Experimentally, In2MnNiO6 (P21/c) has an ordered moment of 3 μB (for Mn, 1.5 K, neutron powder diffraction).
Q: What does HSE06 give for double perovskite In2MnNiO6?
A: The highest spin moment of any atom is 2.830 μB.